Computed values

r²SCAN run on cubic Ir₂ZnAl (Fm3̄m) finished: theoretical electronic band gap = 0.00 eV
r²SCAN run on trigonal Li₂Lu₂Cu₂P₃ (P3̄m1), (0001) face finished: work function φ = 2.35 eV
r²SCAN run on tetragonal BeGa₂Se₄ (I4̄) finished: density = 4.92 g/cm3, formation energy ΔEcp relative to the most competing phases = -8 meV per atom, cohesive energy of the solid = 3.58 eV atom⁻¹
r²SCAN run on Ag3RhCl6 (R3) finished: net magnetic moment μ = 0.00 μB/atom
r²SCAN+rVV10 run on BaAgSb (P63/mmc), (10-11) surface finished: γ_surf = 0.81 J/m2
r²SCAN+rVV10 run on tetragonal PdSiI₄ (I4̄) finished: volume = 35.3 Å^3/atom
r²SCAN+rVV10 run on orthorhombic SnTe (Pnma) finished: exfoliation energy per unit area = 28.1 meV/Å², E_exf (no vdW term) = 12.8 meV/Å²
VASP (RPBE) run on Pt/Ru(0001) surface (T = 160 °C, p = 100 Pa) (remark: counted from water less hydrogen) finished: energy of O(ads) = 1.92 eV
RPBE run on Rh2Sb (Pnma), (100) surface finished: Ead of H using RPBE = -0.06 eV, energy of adsorption of CH₃ (GGA-RPBE) = 0.78 eV, RPBE adsorption energy of H relative to that of CH₃ = -0.84 eV
r²SCAN run on Lu3CoGa5 (P-62m) finished: net magnetic moment μ = 0.00 μB/atom
r²SCAN run on V6Au4Al2C3 (R-3m) finished: net magnetic moment μ = 0.00 μB/atom
r²SCAN+rVV10 run on CaThIr (Cmcm) finished: enthalpy of formation = -0.62 eV atom⁻¹
Our DFT code (LDA) run on Hf/AlN(6 ML)/GaN at −0.6% strain with In in channel plane 4 (remark: planes in order from the GaN) finished: sheet carrier density ns = 28.8 10¹²/cm², buckling of the flattest nitride plane = 0.55 angstrom, depth of the 2DEG = 7.52 angstrom
r²SCAN+rVV10 run on monoclinic Ca₂BeF₆ (C2/c) finished: net magnetic moment μ = 0.00 μB/atom
r²SCAN+rVV10 run on trigonal CsZr₂P₃ (P3̄m1) finished: net magnetic moment μ = 0.00 μB/atom
DD-RSH-CAM, with the vacuum from r²SCAN+rVV10 run on orthorhombic Be₄GaAsTe₄ (Imm2), (0 1 0) face finished: ionisation energy (DD-RSH-CAM) = 5.57 eV, DD-RSH-CAM electron affinity = 2.99 eV
r²SCAN run on monoclinic CsTaNbS₄ (Pm), (0 1 0) face, alternative slab cut finished: γ_surf = 0.61 J/m2
Our DFT code (LDA, rigid bands) run on CN/Ge₂/H under 1.7% compressive strain at an electron density of 2.5×10¹³ cm⁻² finished: electric-field-induced change in Eg = 11 meV, gate voltage = -1.34 V, CET = 1.94 nm
Our DFT code (PBEsol) run on Si: the Si(001) surface with 1 Cl and 2 Ge added, structure a812ce finished: total energy change from the initial state = -1.01 eV
r²SCAN+rVV10 run on hexagonal KBaPt₃Sb₃ (P6̄) finished: net magnetic moment μ = 0.00 μB/atom
r²SCAN run on trigonal ScBeAlC₂ (P3m1), (112̄0) face finished: γ_surf = 2.61 J/m2
GGA-PBE run on hexagonal PaB₂ (P6/mmm), (101̄0) face finished: work function φ = 2.72 eV
GGA-PBEsol run on Cr3TcRu5Ge3 (P3m1) (remark: the magnetic order is undecided) finished: largest atom-resolved magnetic moment = 1.94 Bohr magnetons, magnetisation μ0M = 0.00 T, magnitude of the spin polarization at the Fermi level = 0.0 %, energy advantage of parallel spin alignment over the best alternative arrangement = -29 meV per magnetic atom
r²SCAN run on orthorhombic La₂Pd₈B (Amm2) finished: enthalpy of formation = -0.66 eV atom⁻¹
HSE run on baddeleyite-type NbON (P21/c) finished: theoretical electronic band gap = 2.76 eV [experiment: NbON (P21/c): band gap 2.1 eV (film)]
r²SCAN run on orthorhombic Y₂Ru₅B₄ (Fmmm) finished: density = 8.04 g/cm3, formation energy ΔEcp relative to the most competing phases = 24 meV per atom, cohesive energy of the solid = 6.40 eV atom⁻¹, Fermi-level density of states = 0.61 per eV per atom
PET-MAD (on structures that it relaxed, not DFT) run on cubic TbNi₄In (F4̄3m), (1 0 0) face finished: dissociative adsorption barrier of gas-phase CO (MLIP, on MLIP-relaxed structures) = 0.00 eV, dissociation barrier of adsorbed CO (MLIP, on MLIP-relaxed structures) = 2.01 eV
PET-MAD run on orthorhombic MgPtAu (Pnma), (0 1 3) face finished: adsorption energy of intact CH₄ from a machine-learned potential, with geometries optimized by the same potential = -0.26 eV, MLIP energy of adjacent coadsorbed CH₄ fragments (MLIP-relaxed structures) = -0.08 eV
HSE run on monoclinic Li₂HfO₃ (C2/m) finished: theoretical electronic band gap = 6.25 eV
r²SCAN run on trigonal Y₂UO₆ (P3̄m1) finished: density = 7.39 g/cm3, formation energy ΔEcp relative to the most competing phases = 22 meV per atom, cohesive energy of the solid = 7.14 eV atom⁻¹
GGA-PBE run on hexagonal LaTc₃B₂ (P6/mmm), (101̄0) face finished: γ_surf = 1.83 J/m2
VASP (RPBE) run on slab of platinum on rhodium on palladium (111) subjected to +1.5 percent strain finished: normalized first moment of the d-projected DOS = -2.12 eV, lowest swap energy with the first subsurface layer = 0.17 eV, OH adsorption energy minus the scaling prediction = 0.17 eV, ORR overpotential = 0.672 V